First-principles data

ZrV5CN5 (space group P3m1), +2% biaxial strain in the (0001) plane
functional: r2SCAN
N(E) within ~0.4 eV of E_F: 0.455 states/eV per atom
average in-plane normal stress (+ tensile, − compressive): 12.27 GPa

T′-lanthanum copper oxide (space group I4/mmm), +1.5% [100] uniaxial strain, lateral dimensions fixed
functional: PBE+D3
remark: doubtful
N(E) within ~0.2 eV of E_F: 0.141 states/eV per atom

germanium(II) sulfide, 2D sheet
functional: PBE
calculated bandgap energy: 1.78 eV

lime (CaO), pressure: 12 GPa
functional: rigid-ion Morse (force field)
volume: 12.6 Å³ per atom
expt.: CaO (Fm-3m) at ambient pressure: volume = 13.91 Å³/atom (diffraction)

GeO8Sn3 (space group C2/m)
functional: MS2
conduction-band effective mass: 0.19 m_e

MgO2Zn (space group P-4m2), +2% biaxial strain parallel to (001)
functional: GW (G₀W₀@PBE)
calculated bandgap energy: 3.54 eV
expt.: Mg0.5Zn0.5O (alloy): band gap = 4.5 eV (film, metastable solid solution)

zirconium(IV) carbide (space group P6_3mc)
functional: MACE-MPA-0 (machine-learned potential)
heat of formation: -0.32 eV per atom
expt.: ZrC (cubic, Fm-3m): formation enthalpy = -202 kJ/mol (298 K)

BaLi2RbSe4 (space group I4mm)
functional: PET-OMat-S (machine-learned potential)
heat of formation: -1.18 eV per atom

zirconium orthogermanate (space group P4/nbm)
functional: PBEsol
remark: doubtful
Debye temperature (elastic): 513.2 K

O5SnW (space group Pmma), -2.4% biaxial strain parallel to (001)
functional: rev-vdW-DF2
cell parameter a: 3.780 Å
lattice parameter b: 3.632 Å
lattice constant c: 15.23 Å
crystal density: 6.076 g/cm³
mean nearest-neighbour distance: 1.890 Å
distance from oxygen to the closest atom in its first coordination shell: 1.709 Å

GeIn (space group F-43m)
functional: PBEsol
N(E) within ~0.2 eV of E_F: 0.664 states/eV per atom
avg. Fermi velocity v_F: 6.987 10⁵ m/s
elastic tensor component C11: 42.35 GPa
elastic tensor component C12: 46.21 GPa
elastic tensor component C44: -1.07 GPa

spinel magnesium gallium oxide
functional: WC
remark: doubtful: it includes the strain energy of another functional's geometry
heat of formation: -2.24 eV per atom

S5Se3SnW3 (space group P3m1)
functional: PBE+D3(BJ)
cell parameter a: 3.262 Å
lattice constant c: 25.18 Å
crystal density: 7.636 g/cm³
mean nearest-neighbour distance: 2.502 Å
distance from tungsten to the closest atom in its first coordination shell: 2.431 Å
maximum distance from W to its first-shell neighbors: 2.531 Å

CdZn3O4 (space group Pm), +1.5% biaxial strain in the (001) plane
functional: r2SCAN
remark: doubtful: it includes the strain energy of another functional's geometry
energy relative to the unstrained structure: 10.01 meV per atom

rocksalt titanium(III) nitride (space group Fm-3m), -0.75% biaxial strain parallel to (001)
functional: PBE+D3(BJ)-ATM
N(E) within ~0.2 eV of E_F: 0.406 states/eV per atom
avg. Fermi velocity v_F: 7.245 10⁵ m/s
energy relative to the unstrained structure: 2.227 meV per atom
average in-plane normal stress (+ tensile, − compressive): -5.381 GPa

SnPbSSe (space group R3m)
functional: PET-OMAD-S (machine-learned potential)
heat of formation: -0.49 eV per atom